Within r2SCAN+rVV10, rhombohedral intermetallic Rb5InPb8 (space group No. 166) is found to have a volume of 38.9 Å³/atom. IrSbP (space group Pc) was studied in r2SCAN+rVV10, where its volume equals 18.5 Å³/atom. tetragonal perovskite KMnF3 (space group No. 140) was studied in r2SCAN+U, where its volume equals 14.6 Å³/atom. Experiment gives KMnF3 (Pm-3m) a volume of 14.65 Å³/atom (293 K, diffraction). trigonal Cs4Co2Fe2O9 (cesium cobalt iron oxide) (space group No. 147) was studied in r²SCAN, where its volume equals 21.0 Å³/atom.